Simulation summary

Calculations on a (100) slab of orthorhombic IrPdGe₂ (space group Pmn2₁) (t_film = 7.3 Å) with HISS+SOC yield a calculated E_gap of 0.00 eV.
Calculations on lead-site hafnium in rock-salt PbSe (with 6.25% hafnium) with DFT (r2SCAN) yield a cell length a of 6.159 Å, a mean dopant–neighbour distance over the 6 closest atoms of 2.732 Å and a volumetric strain based on volume per atom of -0.917 %.
With DFT (r2SCAN), we obtain for silicon-site gallium in orthorhombic CdSiPAs (space group I2₁2₁2₁) (1/10 substitution) a cell length a of 5.772 Å, a cell parameter along the b axis of 5.841 Å, a unit-cell parameter c of 10.76 Å, a mean dopant–neighbour distance over the 4 closest atoms of 2.395 Å and a volumetric strain based on volume per atom of 0.586 %.
With DFT (r2SCAN), we obtain for a (100)-oriented slab of CaZnAl (film thickness ~9 Å, plane indexed on the ordered lattice) a calculated E_gap of 0.00 eV.
Calculations on Mn substituting for Ti (15-fold site) in Ti5Sn3 (space group P63/mcm) (1 in 20) with DFT (PBEsol) yield an energy of substitution of 1.34 eV.
With PET-OMAD-S (machine-learned potential), we obtain for a (10-11) slab of rhombohedral In₃Se₂ (space group R-3m) (t_film = 3.5 Å) a surface formation energy of 0.56 J/m^2.
With hybrid DFT (HSE06), we obtain for phosphorus-site selenium (5-fold site) in orthorhombic Ca₂Ni₄ZnP₃ (space group C222) (1/9 substitution) (remark: doubtful: it includes the strain energy of another functional's geometry) an energy of substitution of -0.29 eV.
Calculations on the (010) surface of MnPdTe4 (space group C2/m) (8.0 Å film) with HLE17 yield a magnetization M of 0.57 μB/atom.
Calculations on bismuth-site magnesium in rhombohedral BiInNi₂O₆ (space group R3) (1/4 substitution) with DFT (PBEsol) yield an electronic density of states near the Fermi level (within about 0.4 eV) of 0.400 states/eV per atom, a spin polarisation of the electronic states near the Fermi level of 0.67 %, a total magnetic moment per cell of 5.018 Bohr magnetons and a maximum spin magnetic moment on a single atom of 0.548 Bohr magnetons.
With hybrid DFT (HSE06), we obtain for a (11-20) slab of rhombohedral RuIrNi₂Al₄ (space group R-3m) (t_film = 8.3 Å) a work function Φ of 4.98 eV.
With rVV10, we obtain for monoclinic TiHfTaSe₆ (space group Cm) a formation energy of -1.01 eV atom⁻¹.
Calculations on triclinic Ni₂Sn₂Sb (space group P-1) with DFT (LDA) yield an electronic density of states near the Fermi level (within about 0.4 eV) of 0.452 states/eV per atom.
With DFT (PBEsol), we obtain for a neutral oxygen vacancy defect in a sheet of Y₂OBr₂ (supercell size: 20 atoms) (remark: doubtful) a work function Φ of 4.35 eV.
Calculations on tetragonal CrMoFe₈Rh₂ (space group P-4m2) with DFT (r2SCAN) (remark: doubtful) yield a calculated E_gap of 0.00 eV.
Calculations on wurtzite AlSb (space group P63mc) with PBEsol0 yield a volume of 28.7 Å³/atom. Experimentally, AlSb (F-43m) has a volume of 28.86 Å³/atom (diffraction).
With r2SCAN+D4, we obtain for a (010) slab of monoclinic Bi₃AsSe₃ (space group P2₁/m) (t_film = 4.2 Å) (remark: doubtful: it includes the strain energy of another functional's geometry) a surface formation energy of 0.32 J/m^2.
Calculations on Nb substituting for Ta (next to 5 Ru and 3 Ta) in Ta2Ru (space group P-3m1) (1 in 24) with r2SCAN+SOC (remark: doubtful: it includes the strain energy of another functional's geometry) yield an energy of substitution of 0.19 eV.
Calculations on schreibersite (Fe₂NiP) with DFT (r2SCAN) yield a magnetization M of 1.20 μB/atom.
With AM05, we obtain for a neutral oxygen vacancy defect in hexagonal Lu₅Ge₃O (space group P6₃/mcm) (supercell size: 36 atoms) an electronic density of states near the Fermi level (within about 0.4 eV) of 0.378 states/eV per atom.
With DFT (PBEsol), we obtain for the (100) surface of Sc5SeS5 (space group C2/m) (5.5 Å film) a work function Φ of 3.59 eV.
Calculations on a (110) slab of tetragonal TiNbV (space group P4/nmm) (t_film = 6.7 Å) with HSE12s (remark: doubtful: it includes the strain energy of another functional's geometry) yield a surface formation energy of 2.30 J/m^2.
Calculations on a (001) slab of powellite (CaMoO₄) (t_film = 11.3 Å) with DFT (PBEsol) yield an E_vac − E_VBM of 7.40 eV.
Calculations on a (110) slab of cubic LaYRuPd (space group F-43m) (t_film = 4.9 Å) with hybrid DFT (HSE06) (remark: doubtful: it includes the strain energy of another functional's geometry) yield a surface formation energy of 0.88 J/m^2.
With DFT (r2SCAN), we obtain for hexagonal LaPt₂Al₃ (space group P6/mmm) a cell length a of 5.541 Å and a unit-cell parameter c of 4.192 Å.
With r2SCAN+SOC, we obtain for Ta2MoPd (space group P4/mmm) a formation energy of -0.21 eV atom⁻¹.
With hybrid DFT (HSE06), we obtain for a neutral carbon interstitial defect in rhombohedral Cu₂Ni₃Ge₂ (space group R-3m) (pure-element reservoirs, 28-atom supercell) (remark: doubtful: it includes the strain energy of another functional's geometry) a formation enthalpy of 3.46 eV.
Calculations on rhombohedral Y₈As₃Te₄Se (space group R-3m) with HISS yield an electronic density of states near the Fermi level (within about 0.4 eV) of 0.326 states/eV per atom.
Calculations on a 2D sheet of monoclinic Bi₂In₃SbTe₉ (space group Cm) (2L) with HSE06+D3 yield a cleavage energy Ecl of 0.22 J/m^2.
Calculations on a (110) slab of Heusler ScPd₂In (t_film = 9.2 Å) with hybrid DFT (HSE06) (remark: doubtful: it includes the strain energy of another functional's geometry) yield a surface formation energy of 1.21 J/m^2.
Calculations on the (001) surface of Ta3Nb8 (space group C2/m) (12.4 Å film) with SOGGA (remark: doubtful: it includes the strain energy of another functional's geometry) yield a surface formation energy of 2.88 J/m^2.
With DFT (r2SCAN), we obtain for a (100) slab of monoclinic TaMo (space group C2/m) (t_film = 4.0 Å) a surface formation energy of 3.11 J/m^2.
With PET-MAD-S 1.6+D3(BJ) (machine-learned potential), we obtain for indium-site lead in trigonal In₂Bi₂Se₅ (space group P-3m1) (1/14 substitution) an energy of substitution of -0.23 eV.